{"compound": "Zr2Y3N4", "space_group": "C2/m, no. 12", "method": "r²SCAN", "bulk modulus B [GPa]": 160}
{"compound": "Li2MoO4", "space_group": "R-3", "method": "r2SCAN+U", "bulk modulus B [GPa]": 47}
{"compound": "In3Ir2Ba", "space_group": "P6/mmm, no. 191", "method": "r2SCAN+rVV10", "bulk modulus B [GPa]": 95}
{"compound": "B2 CoTi", "space_group": "Pm-3m, no. 221", "method": "r²SCAN", "bulk modulus B [GPa]": 160, "experiment": "bulk modulus 154 GPa"}
{"compound": "Ga2MgSiN4", "space_group": "Pmn21, no. 31", "method": "r²SCAN", "bulk modulus B [GPa]": 193}
{"compound": "KHS3", "space_group": "P21, no. 4", "method": "r2SCAN+rVV10", "bulk modulus B [GPa]": 18}
{"compound": "Cu3Mn4ThO12", "space_group": "Im-3", "method": "r²SCAN", "bulk modulus B [GPa]": 223}
{"compound": "wolframite InTaO4", "space_group": "P2/c", "method": "r²SCAN", "bulk modulus B [GPa]": 190, "experiment": "bulk modulus 179 GPa (wolframite)"}
{"compound": "Ir5Rh", "space_group": "P4/mmm, no. 123", "method": "r2SCAN+rVV10", "bulk modulus B [GPa]": 375}
{"compound": "chalcopyrite CuBS2", "method": "r²SCAN", "bulk modulus B [GPa]": 123}
{"compound": "ZnNd4S3", "space_group": "I4/mmm, no. 139", "method": "r²SCAN", "bulk modulus B [GPa]": 79}
{"compound": "CaCu2S2", "space_group": "P-3m1", "method": "r²SCAN", "bulk modulus B [GPa]": 83}
{"compound": "BaSbO2Cl", "space_group": "Cmcm, no. 63", "method": "r²SCAN", "bulk modulus B [GPa]": 48}
{"compound": "B20 RhSi", "method": "r²SCAN", "bulk modulus B [GPa]": 246}
{"compound": "FeSrSbO5", "space_group": "Pbam, no. 55", "method": "r2SCAN+U", "bulk modulus B [GPa]": 121}
{"compound": "K2NaVOF5", "space_group": "I4mm", "method": "r2SCAN+U", "bulk modulus B [GPa]": 51}
{"compound": "NiZr5Sb3", "space_group": "P63/mcm, no. 193", "method": "r²SCAN", "bulk modulus B [GPa]": 124}
{"compound": "cubic ye'elimite (Ca4Al6O16S)", "method": "r²SCAN", "bulk modulus B [GPa]": 94}
{"compound": "Ga2Te3", "space_group": "Cc, no. 9", "method": "r2SCAN+rVV10", "bulk modulus B [GPa]": 31}
{"compound": "Mg2Cs3H7", "space_group": "P21/m, no. 11", "method": "r²SCAN", "bulk modulus B [GPa]": 19}
{"compound": "SrLiAsO4", "space_group": "P61, no. 169", "method": "r²SCAN", "bulk modulus B [GPa]": 67}
{"compound": "NbBi6O12", "space_group": "R-3, no. 148", "method": "r²SCAN", "bulk modulus B [GPa]": 76}
{"compound": "Zn3SeS2", "space_group": "Cc, no. 9", "method": "r²SCAN", "bulk modulus B [GPa]": 74}
{"compound": "CuMg4", "space_group": "P4/nbm, no. 125", "method": "r²SCAN", "bulk modulus B [GPa]": 43}
{"compound": "Ca2Cs2TeO6", "space_group": "C2/m, no. 12", "method": "r²SCAN", "bulk modulus B [GPa]": 62}
{"compound": "AlCdAgTe3", "space_group": "Cc, no. 9", "method": "r2SCAN+rVV10", "bulk modulus B [GPa]": 46}
{"compound": "Cd6Ba11Sb12", "space_group": "C2/m, no. 12", "method": "r2SCAN+rVV10", "bulk modulus B [GPa]": 35}
{"compound": "Fe3Mo2Si", "space_group": "P63/mmc, no. 194", "method": "r²SCAN", "bulk modulus B [GPa]": 219}
{"compound": "Cu7V6O19", "space_group": "P-1", "method": "r2SCAN+U+rVV10", "bulk modulus B [GPa]": 139}
{"compound": "CoFeGe2", "space_group": "P21, no. 4", "method": "r²SCAN", "bulk modulus B [GPa]": 143}
{"compound": "β-V3S", "method": "r²SCAN", "bulk modulus B [GPa]": 215}
{"compound": "Cu3CaGe4O12", "space_group": "Im-3, no. 204", "method": "r2SCAN+U+rVV10", "bulk modulus B [GPa]": 241}